Compound & Symmetry & System & Functional & Remark & Result & observed \\
\hline
Cr$_2$Nb$_2$CN (010) surface & P2$_1$/m, monoclinic & 4.6 Å film & PBEsol & doubtful & magnetization M 0.4 μB per atom & - \\
ordered Al$_{0.5}$In$_{0.5}$P & P$\bar{4}$m2, tetragonal & - & GFN1-xTB (tight binding) & - & shear modulus (VRH average) 28.50 GPa; Young's modulus E in the Hill approximation 75.29 GPa; energy of mixing ΔE$_{mix}$ (reference states: InP and AlP, both in space group F$\bar{4}$3m) -192.9 meV per atom; ν (Hill average) 0.321; longitudinal wave velocity of the polycrystalline aggregate 5.508 km s⁻¹; aggregate shear-wave velocity V$_S$ 2.829 km s⁻¹ & - \\
ordered GaTe$_{0.5}$Se$_{0.5}$ & R3m, rhombohedral & 2D form, 2 layers & r2SCAN+D4 & - & calculated direct band gap 1.301 eV & GaTe0.5Se0.5 (alloy, monoclinic, C2/m): band gap 1.8 eV (nanostructure, photoluminescence) \\
MgTaNbO6 & P-421m & (101) surface, 8.4 Å film & LDA & - & valence band maximum below the vacuum level 8.0 eV & - \\
hexagonal close-packed Ni (0001) surface & - & 18.1 Å film & r2SCAN & doubtful: it includes the strain energy of another functional's geometry & surface energy per unit area 2.0 J m-2 & Ni (fcc, Fm-3m): mean surface energy 2.27 J/m² (value for 0 K) \\
Ni$_3$Pt$_2$ (001) surface & C2/m, monoclinic & 12.4 Å film & PET-OMat-S (machine-learned potential) & - & surface energy per unit area 2.1 J m-2 & - \\
Sb$_2$Se$_2$Te & R3m, rhombohedral & 2D form, 2 layers & PBE & doubtful & valence band maximum below the vacuum level 5.5 eV & - \\
β-Ag$_2$Te (001) surface & P2$_1$/c, monoclinic & 11.6 Å film & PET-OMat-S (machine-learned potential) & - & surface energy per unit area 0.3 J m-2 & - \\
3R-NbS$_2$ & - & 2D form, 1 layer & rev-vdW-DF2 & - & density of electronic states g(E) within roughly 0.2 eV on either side of the Fermi level 0.928 states/eV per atom & - \\
AlGaO$_3$ & R32, rhombohedral & neutral Ga vacancy defect (Vac$_\text{Ga}$), 40-atom cell, from the pure elements & PBE+D3(BJ) & doubtful: it includes the strain energy of another functional's geometry & defect formation enthalpy ΔH$_f$ 9.3 eV & - \\
Ni2GeSi & P21/m & (010) surface, 3.4 Å film & PBE & - & ⟨d$_{NN}$⟩ 2.248 angstrom; slab thickness between the outermost nuclei 2.931 angstrom; closest atom–atom distance 2.211 angstrom & - \\
TiMnSe$_3$ & R3m, rhombohedral & - & LDA & not the ground state & magnetization M 0.9 μB per atom & - \\
Mg5Zn2O7 & C2/m & neutral O vacancy (next to 4 Mg and 2 Zn), 56-atom cell & r2SCAN+D3(BJ)-ATM & - & calculated widest DOS gap near the Fermi level E$_F$ 2.915 eV; calculated occupied-unoccupied gap 2.915 eV & - \\
ordered Hf$_{0.5}$Ti$_{0.5}$N (010) surface & Pmmn, orthorhombic & 4.4 Å film & LDA & doubtful: it includes the strain energy of another functional's geometry & surface energy per unit area 2.0 J m-2 & - \\
AlN & F-43m & - & RPBE & - & calculated E$_{gap}$ 3.4 eV & band gap 5.4 eV (zincblende, 0 K) \\
Au & - & (311) film, about 9 Å thick, with Al for the outermost Au & PBE & - & vacuum work function 4.6 eV & - \\
rock-salt CdS & Fm-3m & - & PBE & - & shear modulus (VRH average) 33.42 GPa; Young's modulus E in the Hill approximation 86.82 GPa; second-order elastic constant C$_{11}$ 118.0 GPa; second-order elastic constant C$_{12}$ 48.87 GPa; second-order elastic constant C$_{44}$ 32.70 GPa; ν (Hill average) 0.299 & CdS (P63mc): Young's modulus 45 GPa, Poisson's ratio 0.364 (isotropic average of measured elastic constants); CdS (hexagonal, P63mc): shear modulus 15 GPa (polycrystal, 293 K) \\
Na$_3$AsS$_4$ (001) surface & P$\bar{4}$2$_1$c, tetragonal & 10.8 Å film & PBE & - & ⟨d$_{NN}$⟩ 2.457 angstrom; slab thickness between the outermost nuclei 9.881 angstrom; closest atom–atom distance 2.193 angstrom & - \\
Ge$_3$Si$_2$C & P3m1, trigonal & Si-site Ga (Ga$_\text{Si}$) (next to 4 Ge), 1 in 8 & GFN1-xTB (tight binding) & - & density of electronic states g(E) within roughly 0.4 eV on either side of the Fermi level 0.182 states/eV per atom & - \\
TaS$_2$ & R$\bar{3}$m, rhombohedral & 2D form, 5 layers & PBE+D3(BJ) & - & ⟨d$_{NN}$⟩ 2.468 angstrom; z$_{max}$ − z$_{min}$ of the atomic positions 26.84 angstrom; mean interlayer d-spacing 5.937 angstrom & - \\
W$_3$VTa$_2$ (010) surface & Cmmm, orthorhombic & 4.5 Å film & PBEsol & - & vacuum work function 4.8 eV & - \\
ordered Ge$_{0.5}$Si$_{2.5}$N$_4$ & Pm, monoclinic & - & HSE06 & - & calculated widest DOS gap near the Fermi level E$_F$ 5.659 eV; calculated occupied-unoccupied gap 5.659 eV & - \\
Sb$_2$S$_3$ & - & 2D form, under -0.5% of biaxial strain in its plane & PBE & - & valence band maximum below the vacuum level 5.8 eV & - \\
ordered Ta$_{0.5}$Nb$_{0.5}$C & P3m1, trigonal & Ta-site Sn (Sn$_\text{Ta}$), 1 in 9 & MACE-MPA-0 (machine-learned potential) & - & ΔE$_{sub}$ 3.5 eV & - \\